Calculated properties

SrSi2-type barium disilicide (under biaxial strain of -1% in the (111) plane) was studied in r2SCAN, where its min. optical phonon freq. at Γ (imag. as negative) equals 59.49 cm-1.
zinc cyanamide [I-42d] (uniaxial strain ε = -1% along [110]) was studied in r2SCAN, where its strain energy per atom equals 0.224 meV per atom and its σ_uniaxial (tensile > 0) equals -0.547 GPa.
Within r2SCAN+D4, barium metaphosphate [P-31m] (same cell size and shape as RaP2O6) is found to have a min. optical phonon freq. at Γ (imag. as negative) of 90.42 cm-1, a direction-averaged optical dielectric constant of 3.070, an orientationally averaged refractive index in the long-wavelength limit of 1.752 and a signed birefringence (nε − nω) of 0.017. Experimentally, unstrained BaP2O6 (amorphous) has a refractive index of 1.585 (at 589.3 nm, melt-quenched metaphosphate glass, nominal composition).
potassium strontium rhodium hydride (KSrRhH6) [F-43m] was studied in RS-DDH, where its calculated bandgap energy equals 5.42 eV.
Within MACE-MPA-0 (machine-learned potential), Sc2TiS4 [Cmmm] is found to have a min. optical phonon freq. at Γ (imag. as negative) of 91.82 cm-1.
ordered In0.5Ga0.5P [Cmmm] (6 GPa) was studied in LDA, where its calculated bandgap energy equals 0.95 eV. Measurements on In0.5Ga0.5P (phase not stated) at ambient pressure find a band gap of 1.8 eV.
VMn3Sn2C2 [P3m1] was studied in PBEsol, where its mean density of states in a window of roughly ±0.2 eV centred on EF equals 0.612 states/eV per atom, its spin polarisation near the Fermi level equals -34.13 %, its modulus of rigidity (Hill average) equals 80.55 GPa, its E_VRH equals 207.7 GPa, its elastic constant C11 equals 273.1 GPa and its elastic constant C12 equals 119.4 GPa.
Within PET-OMat-S (machine-learned potential), lanthanum aluminum telluride (LaAlTe2) [Pm] (uniaxial strain ε = -3.6% along [001]) is found to have a volume of 29.1 Å3/atom.
ordered CeMnSi0.5Ge0.5 [P4mm] was studied in PBEsol, where its volume equals 18.2 Å3/atom.
YRu2GeSi [I4mm] (+3% (001) biaxial strain, out-of-plane dimension fixed) was studied in PET-OMat-S (machine-learned potential), where its min. optical phonon freq. at Γ (imag. as negative) equals 105.5 cm-1.
Within HSE06, ordered Cd0.4Zn0.6S0.4Te0.6 [R3m] (+2.4% (0001) biaxial strain, out-of-plane dimension fixed) is found to have a calculated bandgap energy of 1.02 eV.
Within HSE06+D3(BJ), vulcanite CuTe [Pmmn] (+3% biaxial strain in the (001) plane) is found to have a volume of 21.1 Å3/atom. In experiments on unstrained CuTe (Pmmn), the volume is 21.37 Å³/atom (diffraction).
χ-WCo3 (under biaxial strain of -1% in the (0001) plane) was studied in PET-OMat-S (machine-learned potential) (remark: without LO-TO splitting), where its maximum zone-center phonon frequency (no LO-TO splitting) equals 312 cm-1.
Within PET-OMAD-S (machine-learned potential), yttrium aluminum carbide (Y6Al2C) [Fm-3m] (remark: without LO-TO splitting) is found to have a maximum zone-center phonon frequency (no LO-TO splitting) of 463 cm-1.
CsAgPo [P4/nmm] (under biaxial strain of +1% in the (001) plane) was studied in r2SCAN+SOC, where its volume equals 39.3 Å3/atom.
ordered Ti0.2Zr0.8 [R-3m] was studied in r2SCAN, where its min. optical phonon freq. at Γ (imag. as negative) equals -87.37 cm-1.
Within WC, the Mg-Ir-Ag-Al compound MgIrAgAl [F-43m] is found to have a mean density of states in a window of roughly ±0.2 eV centred on EF of 0.356 states/eV per atom and an average Fermi velocity of 8.386 10⁵ m/s.
titanium niobium nitride (Ti3NbN4) [Pmm2] was studied in SevenNet-0 (machine-learned potential), where its bulk modulus B equals 312 GPa.
Within r2SCAN, VPtAl [F-43m] is found to have a volume of 16.7 Å3/atom.
TaCu2In [Fm-3m] was studied in r2SCAN, where its min. optical phonon freq. at Γ (imag. as negative) equals 140.0 cm-1.
the Hg-Rh-Ni-In compound HgRhNiIn [F-43m] was studied in MS-B86bl, where its calculated bandgap energy equals 0.00 eV.
Within PBEsol, yttrium nickel germanide (YNi2Ge) [R-3m] is found to have a mean density of states in a window of roughly ±0.2 eV centred on EF of 0.623 states/eV per atom, an average Fermi velocity of 5.087 10⁵ m/s, a modulus of rigidity (Hill average) of 45.11 GPa, an E_VRH of 119.4 GPa, an elastic constant C11 of 234.6 GPa and an elastic constant C12 of 92.28 GPa.
yttrium sulfide fluoride [Pnma] (under biaxial strain of -2% in the (001) plane) was studied in r2SCAN, where its strain energy per atom equals 6.162 meV per atom and its ⟨σ∥⟩ (tension positive) equals -2.502 GPa.
Within r2SCAN, Ba2LaRuO6 [R-3] (+1% uniaxial strain along [11-20]) (remark: not the ground state) is found to have a largest on-site spin moment of 1.819 μB, a strain energy per atom of 0.417 meV per atom and a σ_uniaxial (tensile > 0) of 1.052 GPa. Experimentally, unstrained Ba2LaRuO6 (P-1) has an ordered moment of 1.96 μB (powder, for Ru, neutron diffraction).